{"formula": "Cs₂Ge₂O₃", "sg": "#166", "case": "on the lattice of Cs2Sn2O3", "xc": "r²SCAN", "average nearest-neighbor distance [Å]": 2.324, "mean distance between the germanium site and the 3 closest atoms [Å]": 1.977}
{"formula": "face-centered cubic Au", "xc": "PBEsol", "bulk modulus [GPa]": 176, "experiment": "bulk modulus = 171 GPa (isothermal)"}
{"formula": "NbIrNiZn", "sg": "#119", "xc": "SevenNet-l3i5 (machine-learned potential)", "remark": "without LO-TO splitting", "ω_max(Γ) [1/cm]": 183}
{"formula": "Ti3Au", "sg": "I4/mmm", "xc": "r²SCAN", "c-axis resistivity–mean free path product [10⁻¹⁶ Ω m²]": 14.36}
{"formula": "L10 VPt", "case": "-2% uniaxial strain along [001]", "xc": "PBEsol+D3(BJ)-ATM", "cell volume per atom [Å³/atom]": 13, "experiment": "unstrained VPt (P4/mmm): volume = 14.08 Å³/atom (diffraction)"}
{"formula": "Y₂InN", "sg": "#194", "xc": "r²SCAN", "ρ_ab (phonon-limited, 300 K) [μΩ-cm]": 37.19, "phonon resistivity ρ_ph parallel to c at T = 300 K [μΩ-cm]": 188.0, "dimensionless electron–phonon coupling λ_el-ph": 0.758, "electronic mean free path at T = 300 K [nm]": 3.496}
{"formula": "NbMo2Pt", "sg": "P4/mmm", "xc": "TM", "formation energy per atom [eV per atom]": -0.1}
{"formula": "TiTaWCu", "sg": "F-43m", "xc": "r²SCAN", "formation energy per atom [eV per atom]": 0.0}
{"formula": "Zr₂MoCN", "sg": "#5", "xc": "PBEsol", "density of states within about 0.2 eV of the Fermi energy [states/eV per atom]": 0.403, "G_Hill [GPa]": 123.8, "E_VRH [GPa]": 316.6, "Poisson's ratio (Voigt–Reuss–Hill average)": 0.278, "longitudinal wave velocity of the polycrystalline aggregate [km/s]": 7.281, "S-wave velocity of the polycrystalline material [km/s]": 4.035}
{"formula": "RbBrCl2", "sg": "R-3m", "xc": "PBEsol", "cell volume per atom [Å³/atom]": 30}
{"formula": "ordered Sn₀.₅Si₀.₂₅Ge₀.₂₅Se₂", "sg": "#2", "xc": "HSE06+D3(BJ)", "ΔH_mix relative to SnGeSe₄ (C2/m) and SnSiSe₄ (C2/m) [meV atom⁻¹]": 0.215}
{"formula": "Ni2Zn2Ge", "sg": "P-3m1", "xc": "LDA+SOC", "remark": "doubtful: the average over energy may be far from the value at the Fermi level itself, and can even change the other way", "density of states within about 0.2 eV of the Fermi energy [states/eV per atom]": 0.438}
{"formula": "ζ′-Au₅Sn", "case": "-0.75% uniaxial strain along [0001]", "xc": "r²SCAN", "cell volume per atom [Å³/atom]": 18, "experiment": "unstrained Au5Sn (R32): volume = 17.88 Å³/atom (diffraction)"}
{"formula": "Al₃P₂As", "sg": "#156", "xc": "MGGAC", "computed minimum direct band gap [eV]": 3.330}
{"formula": "Gd₃MoO₆", "sg": "#148", "xc": "PBEsol+SOC", "remark": "doubtful", "maximum local spin moment [μB]": 6.694, "largest orbital moment magnitude on any atom [μB]": 0.081}
{"formula": "Li₃AgBr₄", "sg": "#121", "xc": "PBEsol", "G_Hill [GPa]": 5.56, "E_VRH [GPa]": 15.43, "C11 [GPa]": 27.13, "C12 [GPa]": 20.96, "C13 [GPa]": 20.67}
{"formula": "Sc2RuPd", "sg": "P4/mmm", "xc": "r²SCAN", "cell volume per atom [Å³/atom]": 17}
{"formula": "MgCu2GeSe4", "sg": "I-42m", "case": "-3% uniaxial strain along [001]", "xc": "PET-OMat-S (machine-learned potential)", "lowest ω_opt(Γ) (< 0 if imaginary) [1/cm]": 56.63}
{"formula": "Ti3Fe2Zn", "sg": "P4/mmm", "xc": "SevenNet-l3i5 (machine-learned potential)", "remark": "without LO-TO splitting", "ω_max(Γ) [1/cm]": 280}
{"formula": "RuCu₄Al₃", "sg": "#156", "xc": "HSE06", "computed energy band gap [eV]": 0.0}
{"formula": "ZrRhAg₂", "sg": "#139", "xc": "BEEF-vdW", "cell volume per atom [Å³/atom]": 18}
{"formula": "Mn₂CoIn", "sg": "#216", "case": "-1.5% biaxial strain in the (111) plane", "xc": "r²SCAN", "remark": "not the ground state; without LO-TO splitting", "ω_max(Γ) [1/cm]": 261}
{"formula": "ZrPtGa₅", "sg": "#123", "xc": "PET-OMat-S (machine-learned potential)", "formation energy per atom [eV per atom]": -0.5}
{"formula": "ScGaZnO₄", "sg": "#160", "case": "+0.75% biaxial strain in the (0001) plane", "xc": "rVV10", "cell volume per atom [Å³/atom]": 12}